DFT results

CoAu2Cu (space group C2/m), at 12 GPa | SCAN | net moment 0.46 μB/atom
AlInO3 (space group R-3c, No. 167) | SevenNet-l3i5 (machine-learned potential) | shear modulus (Hill average) 60.86 GPa | Young's modulus (Hill average) 163.2 GPa | elastic constant C11 289.9 GPa | elastic constant C12 224.2 GPa | elastic constant C13 69.58 GPa | elastic constant C33 270.7 GPa
GaInSSe, 2D sheet | HSE | calculated band gap 2.21 eV
Se8SnTa3, 2D sheet | LDA | calculated band gap 0.00 eV
GeO8Ti3 (space group R3m, No. 160), +3.6% biaxial strain in the (0001) plane | LDA | mean electron mass 1.26 m_e
CrFeCo4Ge2 (space group R-3m), -1% biaxial strain in the (0001) plane | GGA-PBEsol | largest spin moment on one atom 2.810 μB | energy relative to the unstrained cell 3.400 meV/atom | mean in-plane stress, positive in tension -4.667 GPa
InN4Sc3 (space group Pm-3m, No. 221), at 15 GPa | MACE-MPA-0 (machine-learned potential) | volume 11.1 Å³/atom
PbS4Sn3 (space group R-3m, No. 166) | GGA-PBE | elastic constant C44 44.96 GPa | Poisson's ratio (Hill average) 0.251 | longitudinal speed of sound in a polycrystal 4.152 km/s | transverse speed of sound in a polycrystal 2.393 km/s | elastic Debye temperature 267.7 K
Mo5Ti (space group P4/mmm, No. 123), +2% uniaxial strain along [100] | EAM (force field) | energy relative to the unstrained cell 5.782 meV/atom | uniaxial stress, positive in tension 5.761 GPa
zinc-blende BeS (space group F-43m) | GW (G₀W₀@PBE) | calculated band gap 4.50 eV; vs measured: band gap = 5.5 eV
rocksalt NY (space group Fm-3m, No. 225), +0.8% uniaxial strain along [110] | PET-OMat-S+D3(BJ) (machine-learned potential) | volume 14.5 Å³/atom; vs measured: unstrained NY (Fm-3m): volume = 14.65 Å³/atom (diffraction)
orthorhombic Ba2O4Si, -0.75% biaxial strain in the (010) plane | GGA-PBEsol | calculated band gap 4.93 eV